When CsCaF3 (Pm-3m) is measured, the shear modulus is 30.6 GPa (Voigt average of measured elastic constants), the C11 is 102 GPa, the C12 is 25.3 GPa and the C44 is 25.5 GPa. Calculations on cubic perovskite CsCaF3 in Pm-3m with PW91 yield an isotropic shear modulus μ (Hill approximation) of 28.15 GPa, an E_Hill of 71.28 GPa, an elastic stiffness c11 of 100.4 GPa, an elastic stiffness c12 of 25.98 GPa and an elastic stiffness c44 of 23.34 GPa.
With DFT-PBEsol, we obtain for Sc2TiSiO7 in Cm an isotropic shear modulus μ (Hill approximation) of 57.58 GPa, an E_Hill of 152.7 GPa, a highest Gamma-point phonon wavenumber of the calculated cell of 994.7 cm-1, an E_mix (ref. Sc2Si2O7 and Sc2Ti2O7, both C2/m) of 7.622 meV per atom, a ν_VRH of 0.326 and a longitudinal sound speed in the polycrystalline material of 8.066 km s⁻¹.
With MACE-MPA-0 (machine-learned potential), we obtain for Zn4TeSeS2 in P-42m an isotropic shear modulus μ (Hill approximation) of 25.40 GPa, an E_Hill of 66.21 GPa, a highest Gamma-point phonon wavenumber of the calculated cell of 257.4 cm-1, an E_mix (ref. Zn4Te3Se and Zn4SeS3, both P-43m) of 42.38 meV per atom, a ν_VRH of 0.303 and a longitudinal sound speed in the polycrystalline material of 4.370 km s⁻¹.
With MACE-MPA-0 (machine-learned potential), we obtain for Cs2Zn2B2AsP3O16 in P1 an isotropic shear modulus μ (Hill approximation) of 15.11 GPa, an E_Hill of 37.61 GPa, a highest Gamma-point phonon wavenumber of the calculated cell of 1113 cm-1, an E_mix (ref. CsZnBP2O8 and CsZnBAs2O8, both P-1) of 1.519 meV per atom, a ν_VRH of 0.244 and a longitudinal sound speed in the polycrystalline material of 3.608 km s⁻¹.
With PET-OMat-S (machine-learned potential), we obtain for Co2Cu in I4/mmm an isotropic shear modulus μ (Hill approximation) of 74.52 GPa, an E_Hill of 195.4 GPa, an elastic stiffness c11 of 289.5 GPa, an elastic stiffness c12 of 80.44 GPa, an elastic stiffness c13 of 151.2 GPa and an elastic stiffness c33 of 206.0 GPa.
Calculations on ordered Sn0.25Si0.75 in Fmm2 with DFT-PBEsol yield an isotropic shear modulus μ (Hill approximation) of 35.34 GPa, an E_Hill of 90.61 GPa, a ν_VRH of 0.282, a Vickers hardness HV from an empirical formula of 5.336 GPa, a longitudinal sound speed in the polycrystalline material of 5.820 km s⁻¹ and a polycrystalline shear wave velocity of 3.207 km s⁻¹.
With MACE-MPA-0 (machine-learned potential), we obtain for Ga8P6AsSb in Cm an isotropic shear modulus μ (Hill approximation) of 39.29 GPa, an E_Hill of 100.1 GPa and a highest Gamma-point phonon wavenumber of the calculated cell of 358.7 cm-1.
Calculations on SnGeTi2O8 in P3 with rigid-ion Morse (force field) yield an isotropic shear modulus μ (Hill approximation) of 15.73 GPa, an E_Hill of 42.92 GPa, a highest Gamma-point phonon wavenumber of the calculated cell of 996.8 cm-1, a ν_VRH of 0.364, a longitudinal sound speed in the polycrystalline material of 5.478 km s⁻¹ and a polycrystalline shear wave velocity of 2.533 km s⁻¹.
With DFT-r2SCAN, we obtain for In6SbAs4P in Cm an isotropic shear modulus μ (Hill approximation) of 27.79 GPa, an E_Hill of 71.56 GPa, a ν_VRH of 0.288, a Vickers hardness HV from an empirical formula of 4.196 GPa, a longitudinal sound speed in the polycrystalline material of 4.140 km s⁻¹ and a polycrystalline shear wave velocity of 2.260 km s⁻¹.
With PET-OMat-S (machine-learned potential), we obtain for W6CoIr in Pm-3 an isotropic shear modulus μ (Hill approximation) of 113.2 GPa, an E_Hill of 299.2 GPa, an elastic stiffness c11 of 523.2 GPa, an elastic stiffness c12 of 157.8 GPa, an elastic stiffness c44 of 81.31 GPa and a highest Gamma-point phonon wavenumber of the calculated cell of 256.9 cm-1.
With PET-OMAD-S (machine-learned potential), we obtain for CaHgAs in P-62m an isotropic shear modulus μ (Hill approximation) of 9.75 GPa, an E_Hill of 27.54 GPa, an elastic stiffness c11 of 65.52 GPa, an elastic stiffness c12 of 57.43 GPa, an elastic stiffness c13 of 34.62 GPa and an elastic stiffness c33 of 87.67 GPa.